When tetragonal germanium(IV) selenide (GeSe2) (No. 92) is calculated with MACE-MPA-0 (machine-learned potential), the formation energy is -0.22 eV/atom. Measurements on GeSe2 (phase not stated) find a formation enthalpy of -93.2 kJ/mol (single crystal, 298.15 K, mean of two discrepant calorimetric methods, uncertainty 12 kJ/mol, fluorine combustion).
We ran r²SCAN+D3(BJ) on triclinic C34H42N6NiS4 (No. 2) (pressurized to 3 GPa) and found that its volume is 8.4 Å³/atom. When C34H42N6NiS4 (P-1) at ambient pressure is measured, the volume is 10.96 Å³/atom (296 K, diffraction).